Experimentally, Ge (Fd-3m) has a Poisson's ratio of 0.28, a Knoop hardness of 780 kgf/mm² (diamond, 300 K), a longitudinal speed of sound of 5.41 km/s, a transverse speed of sound of 3.18 km/s (298 K, quasi-isotropic) and a Debye temperature of 374 K (diamond, 300 K). r2SCAN gives alpha-Ge a Voigt-Reuss-Hill Poisson ratio ν<sub>VRH</sub> of 0.196, a calculated Vickers hardness (empirical relation) of 8.168 GPa, a v<sub>L</sub> (polycrystal) of 5.209 km s⁻¹, a transverse elastic wave velocity in the polycrystal of 3.203 km s⁻¹ and a Θ<sub>D</sub> (elastic) of 370.7 K.
r2SCAN predicts that GaZnPS in R3m has a V/N of 20.1 Å3/atom.
MACE-MPA-0+D3(BJ) (machine-learned potential) gives MoWS<sub>2</sub>Se<sub>2</sub> in Pm ((001) in-plane biaxial strain of -1.5%) an energy relative to the unstrained structure of 7.140 meV/atom and a direction-averaged in-plane stress σ<sub>ip</sub> (positive for tension) of -4.142 GPa.
optB88-vdW gives Sr3Hf2ZrO9 in P4/mmm (+3% biaxial strain in the (001) plane) an electron band mass of 0.54 m_e.
r2SCAN gives In<sub>3</sub>Ag in I4/mmm an average DOS within approximately ±0.2 eV of the Fermi level of 0.388 states/eV per atom and a mean carrier speed at the Fermi energy of 13.25 10⁵ m/s.
As measured, PdK2As2 (Cmcm) has a = 6.536, b = 14.121, c = 6.025 Å (on the paper's own axes). PBE gives PdK<sub>2</sub>As<sub>2</sub> in Cmcm a crystallographic density D<sub>x</sub> of 3.792 g/cm3, an average nearest-neighbor distance ⟨d<sub>NN</sub>⟩ of 2.847 Å, a lattice constant a of 6.588 Å, a unit-cell parameter b of 14.59 Å, a length of lattice vector c of 6.098 Å and an avg. 1NN shell distance (K site) of 3.703 Å.
MACE-MPA-0 (machine-learned potential) predicts that FeSi-type RuSi in P2<sub>1</sub>3 ((110) in-plane biaxial strain of +1.5%) has an energy relative to the unstrained structure of 7.142 meV/atom and a direction-averaged in-plane stress σ<sub>ip</sub> (positive for tension) of 5.474 GPa.
PET-OMat-S (machine-learned potential) predicts that Ti<sub>2</sub>La<sub>3</sub>N<sub>3</sub>O<sub>4</sub> in I-4m2 has a V/N of 13.5 Å3/atom.